First-principles data

1. Ga₂SeS (No. 187), P-6m2 order with 33% unlike pairs: PBE+D3(BJ) unit cell dimension a 3.694 Å, unit-cell parameter c 15.60 Å, calculated density 4.511 g cm⁻³, mean NN distance 2.417 Å
2. V₁₂AlSn₃ intermetallic (No. 47), at 20 GPa: r²SCAN unit cell dimension a 4.766 Å, b-axis length 4.773 Å, unit-cell parameter c 9.428 Å, calculated density 7.700 g cm⁻³, mean NN distance 2.401 Å, minimum distance from V to its nearest neighbors 2.204 Å
3. SnPbCTe (No. 160): rev-vdW-DF2 unit cell dimension a 3.519 Å, unit-cell parameter c 28.10 Å, calculated density 7.696 g cm⁻³, mean NN distance 2.399 Å, minimum distance from Pb to its nearest neighbors 2.407 Å, first-shell Pb bond distance (max.) 2.407 Å
4. hcp Ru (P63/mmc): PBEsol unit cell dimension a 2.692 Å, unit-cell parameter c 4.245 Å, calculated density 12.60 g cm⁻³, mean NN distance 2.631 Å, minimum distance from Ru to its nearest neighbors 2.631 Å, first-shell Ru bond distance (max.) 2.692 Å [experiment: a = 2.71, c = 4.28 Å (hcp, 298 K), density 12.3 g/cm³ (hexagonal, 298 K)]
5. In₃AsSb₂ (No. 139), -3% biaxial strain in the (001) plane: PBE unit cell dimension a 4.130 Å, unit-cell parameter c 18.40 Å, calculated density 7.015 g cm⁻³, mean NN distance 2.880 Å, minimum distance from In to its nearest neighbors 2.828 Å, first-shell In bond distance (max.) 3.224 Å
6. YScGaN₃ (yttrium scandium gallium nitride) (No. 44): r²SCAN unit cell dimension a 3.204 Å, b-axis length 4.691 Å, unit-cell parameter c 9.544 Å, calculated density 5.686 g cm⁻³, mean NN distance 2.199 Å
7. Nb3VO8 (P2/m), -3% biaxial strain in the (001) plane: PBE unit cell dimension a 4.685 Å, b-axis length 2.895 Å, unit-cell parameter c 10.00 Å, calculated density 5.601 g cm⁻³, mean NN distance 1.984 Å, minimum distance from V to its nearest neighbors 1.990 Å
8. CsCl-type CdSm: PBEsol unit cell dimension a 3.813 Å, calculated density 7.872 g cm⁻³, mean NN distance 3.302 Å [experiment: a = 3.771 Å (diffraction)]
9. LaYRu₆Si₄ (lanthanum yttrium ruthenium silicide) (No. 47), -1% biaxial strain in the (010) plane: PBEsol unit cell dimension a 3.585 Å, b-axis length 5.597 Å, unit-cell parameter c 9.485 Å, calculated density 8.260 g cm⁻³, mean NN distance 2.524 Å, minimum distance from Si to its nearest neighbors 2.387 Å
10. WNbS₂Se₂ (No. 187), +3% uniaxial strain along [0001]: PBE+D3(BJ) unit cell dimension a 3.270 Å, unit-cell parameter c 12.78 Å, calculated density 7.000 g cm⁻³, mean NN distance 2.504 Å, minimum distance from Nb to its nearest neighbors 2.572 Å, first-shell Nb bond distance (max.) 2.572 Å
11. Mg4ZrN4 (P-43m): PBE unit cell dimension a 4.941 Å, calculated density 3.365 g cm⁻³, mean NN distance 2.119 Å
12. monoclinic Gd₂O₃ (No. 12), -2.4% biaxial strain in the (001) plane: PBEsol unit cell dimension a 13.66 Å, b-axis length 3.458 Å, unit-cell parameter c 8.805 Å, calculated density 8.786 g cm⁻³, mean NN distance 2.243 Å, minimum distance from Gd to its nearest neighbors 2.186 Å [experiment: Gd2O3 (monoclinic, C2/m): a = 14.07, b = 3.57, c = 8.75 Å (powder XRD, on the paper's own axes); unstrained Gd2O3 (monoclinic, C2/m): density 8220 kg/m³]
13. AlInPSb (No. 160), -1% uniaxial strain along [11-20]: PBE unit cell dimension a 4.315 Å, unit-cell parameter c 21.03 Å, calculated density 4.355 g cm⁻³, mean NN distance 2.506 Å, minimum distance from In to its nearest neighbors 2.616 Å, first-shell In bond distance (max.) 2.856 Å
14. Ge3Si2C (I-4m2): LDA unit cell dimension a 3.657 Å, unit-cell parameter c 15.69 Å, calculated density 4.528 g cm⁻³, mean NN distance 2.215 Å
15. kieserite-type MgH₂SeO₅, -3% uniaxial strain along [010]: PBE unit cell dimension a 7.081 Å, b-axis length 8.053 Å, unit-cell parameter c 7.806 Å, calculated density 3.073 g cm⁻³, mean NN distance 1.487 Å, minimum distance from Se to its nearest neighbors 1.657 Å
16. InSn intermetallic (No. 194), +1% biaxial strain in the (11-20) plane: PBEsol unit cell dimension a 4.414 Å, unit-cell parameter c 6.790 Å, calculated density 6.859 g cm⁻³, mean NN distance 3.048 Å, minimum distance from Sn to its nearest neighbors 3.048 Å, first-shell Sn bond distance (max.) 3.049 Å
17. Ca₂N (calcium nitride) (No. 166): PBE+D3(BJ) unit cell dimension a 3.567 Å, unit-cell parameter c 18.78 Å, calculated density 2.266 g cm⁻³, mean NN distance 2.412 Å [experiment: a = 3.624, c = 19.1 Å (powder diffraction)]
18. Sn₂Ge₃Si₃ (No. 8), +0.5% uniaxial strain along [100]: PBE unit cell dimension a 13.82 Å, b-axis length 4.150 Å, unit-cell parameter c 7.196 Å, calculated density 4.407 g cm⁻³, mean NN distance 2.485 Å, minimum distance from Ge to its nearest neighbors 2.394 Å
19. Mg2Ni3Ga (R-3m), +4.5% uniaxial strain along [1-100]: PBEsol unit cell dimension a 5.114 Å, unit-cell parameter c 11.26 Å, calculated density 5.915 g cm⁻³, mean NN distance 2.500 Å, minimum distance from Ni to its nearest neighbors 2.372 Å, first-shell Ni bond distance (max.) 2.940 Å
20. V6AlSb (P-6m2), at 7.5 GPa: r²SCAN unit cell dimension a 5.440 Å, unit-cell parameter c 4.376 Å, calculated density 6.728 g cm⁻³, mean NN distance 2.593 Å, V-site bond length averaged over the 12 nearest neighbours 2.700 Å
21. Zn2InAlO5 (P63/mmc): r²SCAN unit cell dimension a 3.249 Å, unit-cell parameter c 22.34 Å, calculated density 5.732 g cm⁻³, mean NN distance 1.947 Å [experiment: a = 3.295, c = 22.56 Å ((1,2)-type)]
22. ReMoS₂Se₂ (No. 156), at 3 GPa: PBE+D3(BJ) unit cell dimension a 3.149 Å, unit-cell parameter c 12.05 Å, calculated density 8.091 g cm⁻³, mean NN distance 2.428 Å, minimum distance from Mo to its nearest neighbors 2.388 Å, first-shell Mo bond distance (max.) 2.510 Å
23. monoclinic KO₃Cl (No. 11): PBEsol unit cell dimension a 4.626 Å, b-axis length 5.597 Å, unit-cell parameter c 7.047 Å, calculated density 2.360 g cm⁻³, mean NN distance 1.757 Å, angle β between the conventional lattice vectors a and c 109.0 deg [experiment: a = 4.657, b = 5.591, c = 7.099 Å (single crystal, single-crystal X-ray diffraction, on the paper's own axes), density 2320 kg/m³, or 2.32 g/cm³ (298 K)]
24. Pb2ZrSnO6 (Pmm2), +0.75% uniaxial strain along [100]: r²SCAN unit cell dimension a 4.168 Å, b-axis length 5.809 Å, unit-cell parameter c 5.903 Å, calculated density 8.369 g cm⁻³, mean NN distance 2.112 Å, minimum distance from Zr to its nearest neighbors 2.034 Å
25. kesterite SnZnCu₂S₄, -1% uniaxial strain along [001]: PBEsol unit cell dimension a 5.397 Å, unit-cell parameter c 10.65 Å, calculated density 4.702 g cm⁻³, mean NN distance 2.301 Å, minimum distance from Sn to its nearest neighbors 2.442 Å, first-shell Sn bond distance (max.) 2.442 Å [experiment: unstrained SnZnCu2S4 (I-4): a = 5.411, c = 10.831 Å (powder, XRD); unstrained SnZnCu2S4 (tetragonal, I-4): density 4.49 g/cm³]
26. Hf₂Zr₃TaN₆ (hafnium zirconium tantalum nitride) (No. 156), -3% biaxial strain in the (0001) plane: r²SCAN unit cell dimension a 3.033 Å, unit-cell parameter c 16.73 Å, calculated density 11.16 g cm⁻³, mean NN distance 2.219 Å, minimum distance from N to its nearest neighbors 2.196 Å, first-shell N bond distance (max.) 2.297 Å
27. CoNiIn intermetallic (No. 156), +3% biaxial strain in the (0001) plane: PBEsol unit cell dimension a 4.329 Å, unit-cell parameter c 5.119 Å, calculated density 9.292 g cm⁻³, mean NN distance 2.511 Å, minimum distance from Co to its nearest neighbors 2.487 Å, first-shell Co bond distance (max.) 3.074 Å
28. Ta₂Nb₂AsBi₃ (No. 5), +2% biaxial strain in the (001) plane: LDA unit cell dimension a 5.322 Å, b-axis length 12.45 Å, unit-cell parameter c 5.161 Å, calculated density 12.14 g cm⁻³, mean NN distance 2.721 Å, minimum distance from Bi to its nearest neighbors 2.778 Å
29. CaH₁₂O₆Br₂ (No. 150): PBEsol unit cell dimension a 8.011 Å, unit-cell parameter c 3.943 Å, calculated density 2.333 g cm⁻³, mean NN distance 1.189 Å [experiment: a = 8.164, c = 4.016 Å (diffraction), density 2.3 g/cm³ (298 K)]
30. anti-NiAs-type NbN, +0.8% uniaxial strain along [0001]: PBEsol unit cell dimension a 2.953 Å, unit-cell parameter c 5.548 Å, calculated density 8.477 g cm⁻³, mean NN distance 2.198 Å, minimum distance from N to its nearest neighbors 2.198 Å, first-shell N bond distance (max.) 2.198 Å [experiment: unstrained NbN (phase not stated): density 8470 kg/m³; unstrained NbN (δ', anti-NiAs type, P63/mmc): a = 2.968, c = 5.535 Å (nominal formula, NbNx)]
31. GaAlP₂ (gallium aluminum phosphide) (No. 31), +3% biaxial strain in the (001) plane: PBEsol unit cell dimension a 3.974 Å, b-axis length 7.946 Å, unit-cell parameter c 5.289 Å, calculated density 3.155 g cm⁻³, mean NN distance 2.382 Å, minimum distance from Al to its nearest neighbors 2.387 Å
32. Be2TaScGe2 (P-3m1), at 4 GPa: PBEsol unit cell dimension a 3.697 Å, unit-cell parameter c 6.947 Å, calculated density 7.859 g cm⁻³, mean NN distance 2.325 Å, Ge-site bond length averaged over the 3 nearest neighbours 2.146 Å